Simulation summary

FeSi-type AlPt by PET-OMAD-S (machine-learned potential) -> volume 14.4 Å^3/atom
cubic InY3N4 [Pm-3m, #221] by PET-OMat-S (machine-learned potential) -> volume 14.4 Å^3/atom
monoclinic BiSbTe3 [P21/m, #11] by PBE+D3(BJ) -> volume 32.5 Å^3/atom
monoclinic SiGeO4 [P21, #4] by DFT-PBEsol -> volume 15.6 Å^3/atom
TaNbP2 [Pmm2] by MACE-MPA-0 (machine-learned potential) -> volume 15.5 Å^3/atom
tetragonal In2Zn [I4/mcm, #140] by PET-OMat-S (machine-learned potential) -> volume 23.2 Å^3/atom
orthorhombic WSnO5 [Pmc21, #26] by DFT-PBEsol -> volume 16.0 Å^3/atom
orthorhombic AlAuPt10AsP [Pmm2, #25] by DFT-PBE -> volume 16.0 Å^3/atom
rhombohedral BiCuO3 [R-3c, #167] by DFT-PBE -> volume 13.7 Å^3/atom
AlInGa2S6 [R3] by DFT-PBEsol -> volume 18.8 Å^3/atom
MgPbTi2O6 [I4mm] by LDA+U (remark: doubtful: it relaxed to a cell whose proportions differ from the given one's by over 8%) -> volume 12.0 Å^3/atom
tetragonal TiGeSb [P4/nmm, #129] by SevenNet-0 (machine-learned potential) -> volume 19.1 Å^3/atom; vs expt.: volume 18.76 Å³/atom (295 K, diffraction)
tetragonal TiGeO4 [I41md, #109] by rigid-ion Morse (force field) -> volume 9.9 Å^3/atom
monoclinic SnCd4SiO8 [P2/m, #10] by PBE+D3 -> volume 12.1 Å^3/atom
rhombohedral Sn3S2Se4 [R3, #146] by r²SCAN+D3(BJ) -> volume 25.2 Å^3/atom
tetragonal CoFe2Mn [P4mm, #99] by DFT-PBEsol -> volume 10.9 Å^3/atom